Simulation summary

[r2SCAN] TaRuSi (space group Ima2), +2% biaxial strain in the (001) plane: a-axis length = 7.408 Å, lattice constant b = 11.37 Å, cell parameter along the c axis = 6.354 Å, crystallographic density Dx = 11.54 g/cc, mean nearest-neighbour (NN) spacing = 2.519 Å, minimum distance from Ta to its nearest neighbors = 2.580 Å; vs measured: TaRuSi (orthorhombic TiFeSi type, Ima2): a = 7.132, b = 11.292, c = 6.547 Å (300 K, powder XRD, on the paper's own axes)
[AM05] Sc2AlN3 (space group P-3m1, trigonal): volume per atom = 10.2 Å³ per atom
[PBE0@PBE] ordered Ge0.5Si0.5O2 (space group P21, monoclinic), +1.6% [001] uniaxial strain, lateral dimensions fixed: calculated direct band gap = 6.884 eV
[PET-OMat-S+D3(BJ) (machine-learned potential)] AsGa3N4 (space group P3m1) (remark: without LO-TO splitting): maximum zone-center phonon frequency (no LO-TO splitting) = 622 cm^-1
[vdW-DF-cx] NbMoSe3Te (space group P3m1, trigonal): N(EF) = 0.807 states/eV per atom
[HSE06] PbSnO3 (space group P4mm): calculated direct band gap = 3.917 eV; vs measured: PbSnO3 (Fd-3m): band gap = 2.8 eV (powder, UV-vis diffuse reflectance)
[r2SCAN] AgCu4 (space group C2/m, monoclinic), under biaxial strain of -1% in the (100) plane: volume per atom = 12.6 Å³ per atom
[PET-OMat-S (machine-learned potential)] Ni4GeSi3 (space group R3), -3% biaxial strain in the (0001) plane: volume per atom = 11.7 Å³ per atom
[r2SCAN] bcc Hf: average DOS within approximately ±0.2 eV of the Fermi level = 1.870 states/eV per atom
[GW (G0W0@PBEsol)] TiPtSi (space group F-43m, cubic), under biaxial strain of -1.6% in the (001) plane: calculated direct band gap = 2.274 eV
[PBE] CaBPF10 (space group P-62m, hexagonal): electron effective mass m* = 0.78 m_0
[rVV10] Pb2CoZnO4 (space group P4/mmm, tetragonal): magnetization M = 0.26 μB/atom